Computed values

At the PBE0@PBE level, Pb substituting for Na in K2NaCl3 (P-3m1) (1 in 4) shows a computed widest gap near the Fermi level of 3.840 eV, a computed gap between filled and empty levels of 2.004 eV, a net spin moment of the cell of 1 μB and a largest spin moment on one atom of 0.196 μB. At the PBE0 level, neutral interstitial F ($\mathrm{F_{i}}$) in monoclinic caustic soda (24-atom cell) shows a computed widest gap near the Fermi level of 4.897 eV and a computed gap between filled and empty levels of 0.000 eV. According to DFT (PBEsol), orthorhombic ZnMg$_{3}$O$_{4}$ (Pmm2) (under +0.75% of biaxial strain in the (010) plane ({0001} on the underlying hexagonal axes)) has a computed widest gap near the Fermi level of 1.732 eV and a computed gap between filled and empty levels of 1.732 eV. Experiment gives Ba0.5Sr0.5TiO3 (alloy, Pm-3m) an optical gap of 3.05 eV (film, spin-coated at 5500 rpm on Si, annealed at 850 C, Tauc plot from reflectance). According to B3LYP, BaSrTi2O6 (R3m) has a computed widest gap near the Fermi level of 4.155 eV and a computed gap between filled and empty levels of 4.155 eV. At the DFT-LDA level, a neutral As-on-Al antisite (next to 3 As and 1 Sb) in Al5PAs2Sb2 (Cm) (30-atom cell) shows a computed widest gap near the Fermi level of 0.451 eV and a computed gap between filled and empty levels of 0.451 eV. According to DFT (PBEsol), Ga substituting for Al in InScAlN3 (P3m1) (1 in 4) has a computed widest gap near the Fermi level of 1.588 eV and a computed gap between filled and empty levels of 1.588 eV. At the HSE06@PBE level, a neutral vacancy on the Si sublattice ($\mathrm{V_{Si}}$) in monoclinic indium pyrosilicate (C2/m) (33-atom cell) (remark: doubtful) shows a computed widest gap near the Fermi level of 1.211 eV and a net spin moment of the cell of 4 μB. In the lab, undoped TiZrBa2O6 (alloy, Pm-3m) shows a band gap of 3.3 eV (diffuse reflectance). According to r2SCAN meta-GGA, a neutral native Ba interstitial ($\mathrm{Ba_{i}}$) in cubic TiZrBa$_{2}$O$_{6}$ (Fm$\bar{3}$m) (30-atom cell) has a computed widest gap near the Fermi level of 0.561 eV and a computed gap between filled and empty levels of 0.000 eV. Experiment gives ZnSnO3 (R-3) an optical gap of 3.7 eV (at an unstated temperature, by optical absorption). According to DFT (PBE), ilmenite-type ZnSnO3 (R-3) has a computed widest gap near the Fermi level of 1.296 eV and a computed gap between filled and empty levels of 1.296 eV. At the DFT (PBE) level, neutral Si on the Sn site ($\mathrm{Si_{Sn}}$) in tetragonal SnSi$_{3}$ (P$\bar{4}$m2) (32-atom cell) shows a computed widest gap near the Fermi level of 0.271 eV and a computed gap between filled and empty levels of 0.271 eV. According to HSE06 hybrid DFT, a freestanding sheet of Bi$_{2}$Sb$_{2}$S$_{3}$Te$_{3}$ has a computed widest gap near the Fermi level of 1.181 eV and a computed gap between filled and empty levels of 1.181 eV. At the PW91+U level, a P-for-S substitution ($\mathrm{P_{S}}$) (site 3 of 8) in trigonal Zn$_{7}$CdS$_{8}$ (P3m1) (12.5% P) (remark: doubtful) shows a computed widest gap near the Fermi level of 0.951 eV. At the HSEsol level, a neutral vacancy on the Hg sublattice ($\mathrm{V_{Hg}}$) in rhombohedral HgMgS$_{2}$ (R3m) (28-atom cell) shows a computed widest gap near the Fermi level of 1.338 eV, a computed gap between filled and empty levels of 0.000 eV, a net spin moment of the cell of 2 μB and a largest spin moment on one atom of 0.230 μB. In experiments on HfO2 (phase not stated), the band gap is 5.9 eV. According to HSE06@PBE, tetragonal hafnium(IV) oxide has a computed widest gap near the Fermi level of 6.460 eV and a computed gap between filled and empty levels of 6.460 eV. In experiments on undoped BaTiO3 (perovskite, P4mm), the band gap is 3.3 eV (approximate). At the DFT (PBE) level, V substituting for Ti in BaTiO3 (Cmm2) (under +3% of biaxial strain in the (110) plane, 1 in 6) shows a computed widest gap near the Fermi level of 0.998 eV and a computed gap between filled and empty levels of 0.292 eV. According to HSE06@PBE, a neutral N vacancy in AgNO2 (Imm2) (32-atom cell) has a computed widest gap near the Fermi level of 1.847 eV, a computed gap between filled and empty levels of 1.847 eV, a net spin moment of the cell of 1 μB and a largest spin moment on one atom of 0.303 μB. According to vdW-DF-cx, a neutral P vacancy in Ca4PBiO (I4mm) (35-atom cell) (remark: doubtful: a missing or small moment may come from starting with too little spin, or none) has a computed widest gap near the Fermi level of 0.862 eV and a computed gap between filled and empty levels of 0.000 eV. At the PBE0 level, neutral Ga on the P site ($\mathrm{Ga_{P}}$) (site 5 of 5) in orthorhombic Al$_{2}$Ga$_{4}$P$_{5}$As (Pmm2) (48-atom cell) (remark: doubtful: the moment doesn't fit the electron count, so bands are partly filled on this k-mesh) shows a computed widest gap near the Fermi level of 0.725 eV, a computed gap between filled and empty levels of 0.000 eV, a net spin moment of the cell of 1 μB and a largest spin moment on one atom of 0.118 μB. At the LAK level, Ge3Si (P3m1) shows a computed widest gap near the Fermi level of 0.657 eV and a computed gap between filled and empty levels of 0.657 eV. According to PBE+D3(BJ), Sn2SSe3 (Pm) has a computed widest gap near the Fermi level of 0.540 eV and a computed gap between filled and empty levels of 0.540 eV. Experimentally, GaP (P63mc) has a band gap of 2.19 eV (nanostructure, film, 10 K, photoluminescence excitation). According to PBE0@PBE, an In-for-Ga substitution ($\mathrm{In_{Ga}}$) in hexagonal gallium monophosphide (1 in 18) has a computed widest gap near the Fermi level of 2.752 eV and a computed gap between filled and empty levels of 2.752 eV. At the DFT (PBE) level, rhombohedral manganous sulfide (R$\bar{3}$m) shows a computed widest gap near the Fermi level of 0.674 eV and a computed gap between filled and empty levels of 0.674 eV. At the DFT (PBEsol) level, a Cl-for-S substitution ($\mathrm{Cl_{S}}$) (site 1 of 5) in monoclinic Hg$_{2}$Cd$_{4}$S$_{5}$Se (Cm) (1 in 15) shows a computed widest gap near the Fermi level of 0.262 eV and a computed gap between filled and empty levels of 0.000 eV. As measured, undoped CeO2 (fluorite, Fm-3m) has a band gap of 3.25 eV (powder, diffuse reflectance). According to PBE0, a neutral vacancy on the Ce sublattice ($\mathrm{V_{Ce}}$) in tetragonal ceric oxide (I4$_{1}$/amd) (30-atom cell) has a computed widest gap near the Fermi level of 2.792 eV, a computed gap between filled and empty levels of 1.365 eV and a largest spin moment on one atom of 0.547 μB.